Calculated properties

Mo$_3$Se$_2$STe$_3$, free-standing 2D crystal by DFT-LDA (remark: doubtful) → ionization potential 5.05 eV
SnSSe (Cm), free-standing 2D crystal, 1 layer by LAK (remark: doubtful) → ionization potential 6.45 eV
ZrSiC$_2$(10-10) surface (P6$_3$mc), 11.4 Å film by GGA-PBEsol → ionization potential 3.11 eV
CaCdBr4 (C2/m), sheet, 1 layer by HSEsol → ionization potential 8.26 eV
Hf$_3$Se$_5$S, free-standing 2D crystal by GGA-PBE → ionization potential 5.67 eV
MgMnS$_2$(010) surface (Cm), 5.5 Å film by HSE (remark: not the ground state) → ionization potential 5.45 eV
Ge$_2$Sb$_4$Se$_3$Te$_5$ (Cm), free-standing 2D crystal, 2 layers by r2SCAN+rVV10 (remark: doubtful) → ionization potential 5.89 eV
zinc oxide(10-10) surface, 5.7 Å film by HSE06@PBE → ionization potential 7.40 eV [measured: ionisation energy 8 eV ((10-10) face)]
MoW$_2$S$_6$, neutral Mo vacancy (V$_{\mathrm{Mo}}$) in a sheet, 36-atom cell by PBE+rVV10L → ionization potential 5.66 eV
hafnium titanate(010) surface (Pc), 15.0 Å film by GGA-PBEsol → ionization potential 7.45 eV
gallium selenide (P-6m2), free-standing 2D crystal, 4 layers by PBE+D3(BJ) → ionization potential 5.17 eV [measured: GaSe (P-6m2): ionisation energy 5.4 eV (ultraviolet photoemission in ultrahigh vacuum)]
CaMg$_2$Sb$_2$(0001) surface (P-3m1), 7.5 Å film by HSE06@PBE → ionization potential 4.31 eV